Calculated properties

With GGA-PBEsol, we obtain for cubic CdZnIn4O8 in F-43m an average volume per atom of 13.2 A^3/atom.
Calculations on Sr2ZrRuO6 in P4/mmm (-0.5% uniaxial strain along [001]) with SevenNet-l3i5 (machine-learned potential) yield an average volume per atom of 13.6 A^3/atom.
With PBE+D3(BJ), we obtain for trigonal InGa3Se3S in P3m1 (under biaxial strain of -2.4% in the (0001) plane) an average volume per atom of 24.0 A^3/atom.
Calculations on tetragonal CaSe2 in I4/mmm with LDA yield an average volume per atom of 23.9 A^3/atom.
Calculations on rhombohedral Ru2CoNi2Si10 in R3m (8 GPa) with r²SCAN yield an average volume per atom of 13.0 A^3/atom.
Calculations on cubic pyrochlore silver antimonate with PET-MAD-S 1.6+D3(BJ) (machine-learned potential) yield an average volume per atom of 13.5 A^3/atom. As measured, AgSbO3 (Fd-3m) has a volume of 13.44 Å³/atom (298 K, diffraction).
With r2SCAN+D3(BJ), we obtain for InAlSb2 in P3m1 an average volume per atom of 31.6 A^3/atom.
With PET-OMat-S (machine-learned potential), we obtain for rhombohedral MgCd2Zn2S5 in R3m (2 GPa) an average volume per atom of 22.4 A^3/atom.
Calculations on monoclinic In5N2As3 in C2 with PET-OMat-S+D3(BJ) (machine-learned potential) yield an average volume per atom of 22.4 A^3/atom.
Calculations on tetragonal ordered CoSi0.5Ge0.5 in P4/mmm (-1% uniaxial strain parallel to [110]) with GGA-PBEsol yield an average volume per atom of 11.3 A^3/atom.
Calculations on Ir3Te5Se in Cm (+0.8% biaxial strain in the (010) plane) with LAK yield an average volume per atom of 24.8 A^3/atom.
Calculations on monoclinic NbWMoS6 in Cm (under biaxial strain of +3% in the (010) plane) with PBE+D3(BJ) yield an average volume per atom of 18.4 A^3/atom.